Simulation summary

At the HSE06 level, rock-salt NaF (space group Fm-3m) shows a computed electronic band gap of 8.47 eV. When it is measured, the band gap is 11.5 eV.
At the HSE06 level, tetragonal NbOF3 (niobium oxide trifluoride) (space group I4) shows a computed E_g^dir of 5.82 eV.